Computed values

| Formula | Symmetry | System | Method | Result | experimental value |
|---|---|---|---|---|---|
| Zn$_{4}$SSe$_{2}$Te | Pmm2, #25 | uniaxial [100] strain of +2% | vdW-DF-cx | energy relative to the unstrained structure 1.819 meV/atom; uniaxial stress (tension positive) 1.302 GPa | - |
| body-centered cubic Zr | - | pressure: 1.5 GPa | PET-OMat-S (machine-learned potential) | atomic volume 22.4 A^3/atom | Zr (Im-3m) at ambient pressure: volume = 23.72 Å³/atom (diffraction) |